First-principles data

According to the learned potential PET-MAD, at its own relaxed structure and not DFT's, Ge₅C₂F₂ in P3̄m1 has a volume in a learned potential, at its own relaxed structure of 17.40 Å³ per atom, a formation energy in a learned potential, at its own relaxed structures of -0.010 eV per atom and an energy above rivals in a learned potential, at its own relaxed structures of 720 meV per atom.

According to the learned potential PET-MAD, at its own relaxed structure and not DFT's, TiLa₃O₆ in Pm has a volume in a learned potential, at its own relaxed structure of 14.18 Å³ per atom, a formation energy in a learned potential, at its own relaxed structures of -3.568 eV per atom and an energy above rivals in a learned potential, at its own relaxed structures of 35 meV per atom.

According to the learned potential PET-OMATPES, at its own relaxed structure and not DFT's, Co₄B₄Te in C2/c has a volume in a learned potential, at its own relaxed structure of 11.20 Å³ per atom, a formation energy in a learned potential, at its own relaxed structures of -0.160 eV per atom and an energy above rivals in a learned potential, at its own relaxed structures of 114 meV per atom.

According to the learned potential PET-MAD, at its own relaxed structure and not DFT's, Ba2Sr2BeO5 in P212121 has a volume in a learned potential, at its own relaxed structure of 17.16 Å³ per atom, a formation energy in a learned potential, at its own relaxed structures of -2.873 eV per atom and an energy above rivals in a learned potential, at its own relaxed structures of 70 meV per atom.

According to the learned potential PET-MAD, at its own relaxed structure and not DFT's, scandium(III) telluride (Sc₂Te₃) in R3̄ has a volume in a learned potential, at its own relaxed structure of 30.59 Å³ per atom, a formation energy in a learned potential, at its own relaxed structures of -1.462 eV per atom and an energy above rivals in a learned potential, at its own relaxed structures of -51 meV per atom. When Sc2Te3 (Fddd) is measured, the volume is 29.41 Å³/atom (298 K, diffraction).

At the the learned potential PET-MAD, at its own relaxed structure and not DFT's level, ZnCN2 in R-3m shows a volume in a learned potential, at its own relaxed structure of 10.55 Å³ per atom, a formation energy in a learned potential, at its own relaxed structures of -0.113 eV per atom and an energy above rivals in a learned potential, at its own relaxed structures of 49 meV per atom. When ZnCN2 (I-42d) is measured, the volume is 13.16 Å³/atom (293 K, diffraction).

At the the learned potential PET-MAD, at its own relaxed structure and not DFT's level, Mo₂InO₆ in C2/m shows a volume in a learned potential, at its own relaxed structure of 11.66 Å³ per atom, a formation energy in a learned potential, at its own relaxed structures of -2.045 eV per atom and an energy above rivals in a learned potential, at its own relaxed structures of -6 meV per atom.

At the the learned potential PET-OMATPES, at its own relaxed structure and not DFT's level, Co₂Si₃ in P3̄m1 shows a volume in a learned potential, at its own relaxed structure of 11.71 Å³ per atom, a formation energy in a learned potential, at its own relaxed structures of -0.377 eV per atom and an energy above rivals in a learned potential, at its own relaxed structures of 66 meV per atom.

At the the learned potential PET-MAD, at its own relaxed structure and not DFT's level, Al₃IrMo in P6̄2m shows a volume in a learned potential, at its own relaxed structure of 14.87 Å³ per atom, a formation energy in a learned potential, at its own relaxed structures of -0.543 eV per atom and an energy above rivals in a learned potential, at its own relaxed structures of 109 meV per atom.

According to the learned potential PET-MAD, at its own relaxed structure and not DFT's, Ti₆ScN₈ in Pmmm has a volume in a learned potential, at its own relaxed structure of 10.25 Å³ per atom, a formation energy in a learned potential, at its own relaxed structures of -1.846 eV per atom and an energy above rivals in a learned potential, at its own relaxed structures of 45 meV per atom.

At the the learned potential PET-MAD, at its own relaxed structure and not DFT's level, Sc₂SrSiO₆ in P2₁ shows a volume in a learned potential, at its own relaxed structure of 12.40 Å³ per atom, a formation energy in a learned potential, at its own relaxed structures of -3.495 eV per atom and an energy above rivals in a learned potential, at its own relaxed structures of 85 meV per atom.

At the the learned potential PET-MAD, at its own relaxed structure and not DFT's level, SnBe₃N₃ in P3̄1m shows a volume in a learned potential, at its own relaxed structure of 12.05 Å³ per atom, a formation energy in a learned potential, at its own relaxed structures of -0.558 eV per atom and an energy above rivals in a learned potential, at its own relaxed structures of 313 meV per atom.

At the the learned potential PET-MAD, at its own relaxed structure and not DFT's level, PdLa₂SiO₆ in P1̄ shows a volume in a learned potential, at its own relaxed structure of 15.82 Å³ per atom, a formation energy in a learned potential, at its own relaxed structures of -2.886 eV per atom and an energy above rivals in a learned potential, at its own relaxed structures of 121 meV per atom.

At the the learned potential PET-OMATPES, at its own relaxed structure and not DFT's level, iron monoaluminide (FeAl) in R3̄m shows a volume in a learned potential, at its own relaxed structure of 12.61 Å³ per atom, a formation energy in a learned potential, at its own relaxed structures of -0.211 eV per atom and an energy above rivals in a learned potential, at its own relaxed structures of 35 meV per atom. As measured, FeAl (Pm-3m) has a volume of 12.32 Å³/atom (diffraction). As measured, FeAl (B2, Pm-3m) has a formation enthalpy of -12.2 kcal/mol.

According to the learned potential PET-MAD, at its own relaxed structure and not DFT's, ZrSb in P4/nmm has a volume in a learned potential, at its own relaxed structure of 24.20 Å³ per atom, a formation energy in a learned potential, at its own relaxed structures of -0.746 eV per atom and an energy above rivals in a learned potential, at its own relaxed structures of 72 meV per atom.

At the the learned potential PET-OMATPES, at its own relaxed structure and not DFT's level, AlNi₃As₂ in Cmcm shows a volume in a learned potential, at its own relaxed structure of 13.84 Å³ per atom, a formation energy in a learned potential, at its own relaxed structures of -0.346 eV per atom and an energy above rivals in a learned potential, at its own relaxed structures of 84 meV per atom.

According to the learned potential PET-MAD, at its own relaxed structure and not DFT's, Sc₂BiO₅ in P1 has a volume in a learned potential, at its own relaxed structure of 12.89 Å³ per atom, a formation energy in a learned potential, at its own relaxed structures of -2.763 eV per atom and an energy above rivals in a learned potential, at its own relaxed structures of 72 meV per atom.

According to the learned potential PET-OMATPES, at its own relaxed structure and not DFT's, BiCo₅Ti in P3 has a volume in a learned potential, at its own relaxed structure of 14.22 Å³ per atom, a formation energy in a learned potential, at its own relaxed structures of -0.016 eV per atom and an energy above rivals in a learned potential, at its own relaxed structures of 105 meV per atom.

At the the learned potential PET-MAD, at its own relaxed structure and not DFT's level, ScAuMgSiS₄ in P2₁/c shows a volume in a learned potential, at its own relaxed structure of 20.44 Å³ per atom, a formation energy in a learned potential, at its own relaxed structures of -1.271 eV per atom and an energy above rivals in a learned potential, at its own relaxed structures of 69 meV per atom.

According to the learned potential PET-MAD, at its own relaxed structure and not DFT's, Sr₂C₃ in R3̄m has a volume in a learned potential, at its own relaxed structure of 19.79 Å³ per atom, a formation energy in a learned potential, at its own relaxed structures of -0.110 eV per atom and an energy above rivals in a learned potential, at its own relaxed structures of 75 meV per atom.

At the the learned potential PET-MAD, at its own relaxed structure and not DFT's level, CaSc2C2 in P-3m1 shows a volume in a learned potential, at its own relaxed structure of 16.77 Å³ per atom, a formation energy in a learned potential, at its own relaxed structures of -0.306 eV per atom and an energy above rivals in a learned potential, at its own relaxed structures of 204 meV per atom.

According to the learned potential PET-MAD, at its own relaxed structure and not DFT's, Ag₅Ge₄ in Pmma has a volume in a learned potential, at its own relaxed structure of 19.66 Å³ per atom, a formation energy in a learned potential, at its own relaxed structures of 0.136 eV per atom and an energy above rivals in a learned potential, at its own relaxed structures of 136 meV per atom.

According to the learned potential PET-MAD, at its own relaxed structure and not DFT's, Cu₂SrBaS₃ in C2/m has a volume in a learned potential, at its own relaxed structure of 23.40 Å³ per atom, a formation energy in a learned potential, at its own relaxed structures of -1.434 eV per atom and an energy above rivals in a learned potential, at its own relaxed structures of 89 meV per atom.

According to the learned potential PET-MAD, at its own relaxed structure and not DFT's, Ti₅As₃ in P4/mmm has a volume in a learned potential, at its own relaxed structure of 16.50 Å³ per atom, a formation energy in a learned potential, at its own relaxed structures of -0.928 eV per atom and an energy above rivals in a learned potential, at its own relaxed structures of 109 meV per atom.

At the the learned potential PET-MAD, at its own relaxed structure and not DFT's level, CuHf2O5 in Cmcm shows a volume in a learned potential, at its own relaxed structure of 13.42 Å³ per atom, a formation energy in a learned potential, at its own relaxed structures of -2.851 eV per atom and an energy above rivals in a learned potential, at its own relaxed structures of 185 meV per atom.

At the the learned potential PET-MAD, at its own relaxed structure and not DFT's level, AgLaSb2O5 in P21/c shows a volume in a learned potential, at its own relaxed structure of 15.68 Å³ per atom, a formation energy in a learned potential, at its own relaxed structures of -1.913 eV per atom and an energy above rivals in a learned potential, at its own relaxed structures of 75 meV per atom.

At the the learned potential PET-MAD, at its own relaxed structure and not DFT's level, Zn₅Ti₂Si in Pbam shows a volume in a learned potential, at its own relaxed structure of 14.29 Å³ per atom, a formation energy in a learned potential, at its own relaxed structures of -0.342 eV per atom and an energy above rivals in a learned potential, at its own relaxed structures of 2 meV per atom.

At the the learned potential PET-MAD, at its own relaxed structure and not DFT's level, SnCaS₂ in Pm shows a volume in a learned potential, at its own relaxed structure of 24.28 Å³ per atom, a formation energy in a learned potential, at its own relaxed structures of -1.415 eV per atom and an energy above rivals in a learned potential, at its own relaxed structures of 55 meV per atom.

According to the learned potential PET-MAD, at its own relaxed structure and not DFT's, Sc₂Si in P6̄2m has a volume in a learned potential, at its own relaxed structure of 20.05 Å³ per atom, a formation energy in a learned potential, at its own relaxed structures of -0.663 eV per atom and an energy above rivals in a learned potential, at its own relaxed structures of 73 meV per atom.

At the the learned potential PET-MAD, at its own relaxed structure and not DFT's level, Au₆Ag₃Ba₂ in R3̄c shows a volume in a learned potential, at its own relaxed structure of 23.26 Å³ per atom, a formation energy in a learned potential, at its own relaxed structures of -0.446 eV per atom and an energy above rivals in a learned potential, at its own relaxed structures of 31 meV per atom.

According to the learned potential PET-MAD, at its own relaxed structure and not DFT's, Hf₃O₄ in P6₃/m has a volume in a learned potential, at its own relaxed structure of 14.35 Å³ per atom, a formation energy in a learned potential, at its own relaxed structures of -2.664 eV per atom and an energy above rivals in a learned potential, at its own relaxed structures of 611 meV per atom.

According to the learned potential PET-MAD, at its own relaxed structure and not DFT's, Y₂Ba₂S₅ in Cmc2₁ has a volume in a learned potential, at its own relaxed structure of 29.53 Å³ per atom, a formation energy in a learned potential, at its own relaxed structures of -2.349 eV per atom and an energy above rivals in a learned potential, at its own relaxed structures of 149 meV per atom.